Crystal; Space group; System; experimental value; Functional; Remark; Result
monoclinic Ba8Bi8HCl39; P2; -; -; HSEsol; -; "calculated band gap with spin-orbit coupling 2.11 eV; density 3.44 g/cm³; energy above competing phases 93 meV/atom"
hexagonal CsNi3In5; P6/mmm; -; -; r²SCAN+rVV10; -; "mean surface energy of the equilibrium shape 0.64 J/m²; share of the equilibrium shape on its main form of face 49 %; flatness of the equilibrium shape 2.42; elongation of the equilibrium shape 1; sphericity of the equilibrium shape 0.81; formation energy of a 5 nm particle -0.050 eV per atom"
orthorhombic Co2ScO2(BO3); Pbam; -; -; r2SCAN meta-GGA; -; volume 10.1 Å³/atom
cubic Zr3TiO; Pm-3m; -; -; r²SCAN+rVV10; -; "density 6.30 g/cm³; energy above competing phases 77 meV/atom; cohesive energy 6.33 eV/atom; states at Fermi level 0.79 per eV per atom"
Mn2RuAg; P4/mmm; -; -; r2SCAN meta-GGA; -; energy of formation -0.07 eV/atom
monoclinic Cu4GeSiS6; Pc; -; -; HSE06 hybrid DFT; -; net moment 0.00 μB/atom
rhombohedral La4O4N; R-3m; -; -; r²SCAN+rVV10; -; bulk modulus 129 GPa
monoclinic GaAlO3; C2/m; -; GaAlO3 (alloy, R-3c): band gap 6.45 eV (film, XPS energy-loss onset); HSE06 with spin-orbit coupling; -; calculated band gap 5.14 eV
Mn2Ga2S5; P-3m1; -; -; r2SCAN meta-GGA; -; energy of formation -0.94 eV/atom
BeGa4P4Se; Pmn21; carriers: holes; -; HSE06 with spin-orbit coupling where it matters, at 300 K; -; density-of-states mass of the holes in HSE06 0.71 mₑ
hexagonal InAlO3; P63/mmc; -; -; r²SCANh; -; calculated band gap 3.97 eV
orthorhombic Mn2TiO5; Cmcm; -; -; r²SCAN+U; -; net moment 0.00 μB/atom
tetragonal SrO2; I4/mmm; -; -; DD-RSH-CAM with spin-orbit coupling; -; calculated band gap 6.79 eV
TiNbRh2; I4/mmm; -; -; r2SCAN meta-GGA; -; energy of formation -0.57 eV/atom
orthorhombic NaTi4SiN3; Cmcm; -; -; r2SCAN meta-GGA; -; energy of formation -1.35 eV/atom
orthorhombic Er2Au; Pnma; -; -; r2SCAN meta-GGA; 4f moments left out; net moment 0.00 μB/atom